Calculated properties

KLiTlBi (space group R3m) was studied in DFT-PBEsol (remark: without LO-TO splitting), where its top optical phonon equals 331 cm⁻¹.
V5RuGe2 (space group P-4m2) (-1.6% uniaxial strain along [100]) was studied in r2SCAN+SOC, where its volume equals 13 Å³ per atom.
Within DFT-PBEsol, WTiN2 (space group P3m1) (under uniaxial strain of +1.6% in the [1-100] direction) is found to have a lattice constant a of 3.081 Å, a lattice constant c of 11.60 Å, a density of 9.153 g/cm³, a mean distance to the nearest neighbour of 1.942 Å, a shortest distance from W to its first shell of neighbours of 1.935 Å and a longest distance from W to its first shell of neighbours of 2.089 Å.
Within PET-OMat-S (machine-learned potential), Au2Ta (space group Immm) (remark: without LO-TO splitting) is found to have a top optical phonon of 149 cm⁻¹.
TiZr4C4 (space group I4/m) was studied in PET-OMat-S (machine-learned potential), where its elastic constant C44 equals 114.2 GPa, its Poisson's ratio (Hill average) equals 0.205, its longitudinal speed of sound in a polycrystal equals 7.466 km/s, its transverse speed of sound in a polycrystal equals 4.546 km/s and its elastic Debye temperature equals 621.1 K.
mercury chromite (HgCr2O4) (space group I41/amd) ((100) biaxial strain, ε = -3%) was studied in DFT (LDA), where its largest spin moment on one atom equals 2.950 μB. In the lab, HgCr2O4 (Fd-3m) shows an ordered moment of 1.74 μB (for Cr, assuming a single magnetic phase, at a low temperature, by neutron diffraction, on a polycrystal).
Within r2SCAN+SOC, NiAs-type niobium monosulfide (space group P63/mmc) (under uniaxial strain of -1.5% in the [11-20] direction) is found to have a volume of 16 Å³ per atom. Measurements on unstrained NbS (P63/mmc) find a volume of 15.42 Å³/atom (diffraction).
Within DFT-PBEsol, Hg2BeTe3 (space group I4/mmm) is found to have an elastic constant C33 of 94.37 GPa, an elastic constant C44 of 16.31 GPa, a Poisson's ratio (Hill average) of 0.336, a longitudinal speed of sound in a polycrystal of 3.171 km/s, a transverse speed of sound in a polycrystal of 1.578 km/s and an elastic Debye temperature of 181.1 K.
Within DFT-r2SCAN, HfZn2SiO6 (space group R3) is found to have a density of 7.116 g/cm³, a mean distance to the nearest neighbour of 1.868 Å, a lattice constant a of 5.059 Å, a lattice constant c of 27.38 Å and a mean distance from the Si site to its 6 nearest neighbours of 1.838 Å.
Ba2In5Al3 (space group P-4m2) (at 1.5 GPa) was studied in DFT-PBEsol, where its volume equals 26 Å³ per atom.
Within DFT-HSE06, Ba2RuN2 (space group I4/mmm) is found to have a calculated smallest direct gap of 0.318 eV.
Within rSCAN, SnGe3Se4 (space group Pmmm) is found to have a reflectance at 589 nm of 67.50 %, a refractive index at 589 nm of 5.409, an extinction coefficient at 589 nm of 5.049, a refractive index at 193 nm of 0.833 and an extinction coefficient at 193 nm of 1.365.
Within rev-vdW-DF2, NaCl-type indium monotelluride is found to have a density of states within about 0.2 eV of the Fermi level of 0.492 states/eV per atom and a mean Fermi velocity of 9.508 10⁵ m/s.
ScLiTe2 (space group P-3m1) was studied in DFT-PBEsol, where its volume equals 25 Å³ per atom.
Within DFT-r2SCAN, GaSnBr5 (space group Immm) is found to have an energy of formation of -0.8 eV per atom.
RhNiKCl6 (space group P-31c) was studied in PET-OMat-S (machine-learned potential), where its bulk modulus equals 22 GPa.
Within DFT (LDA), Ga2Mg2S2Se3 (space group P-3m1) is found to have a volume of 22 Å³ per atom.
Co2BO3F (space group R-3c) was studied in DFT-r2SCAN (remark: not the ground state), where its elastic constant C44 equals 4.20 GPa, its largest spin moment on one atom equals 2.566 μB and its Poisson's ratio (Hill average) equals 0.423.
Bi2Te3-type diindium tritelluride was studied in r2SCAN+D3(BJ), where its volume equals 31 Å³ per atom. Measurements on In2Te3 (F-43m) find a volume of 35.18 Å³/atom (diffraction).
GaAl3Cd2Te8 (space group C2) (using the Mg2Al3GaTe8 cell parameters) was studied in DFT-r2SCAN, where its mean electron mass equals 0.50 electron masses.
PtPdMn4 (space group Amm2) was studied in DFT-PBEsol (remark: doubtful), where its volume equals 13 Å³ per atom.
Within DFT-PBEsol, ReLi3O4 (space group Imm2) is found to have a calculated smallest direct gap of 0.918 eV.
Within DFT-r2SCAN, Al2Ir3Mn (space group P-3m1) (P = 20 GPa) is found to have a volume of 13 Å³ per atom.
Na2SiMoN4 (space group I-4) ((001) in-plane biaxial strain of +4.5%, no out-of-plane cell relaxation) was studied in DFT-PBEsol (remark: doubtful), where its hole mass (harmonic mean over directions) equals 1.775 m_e.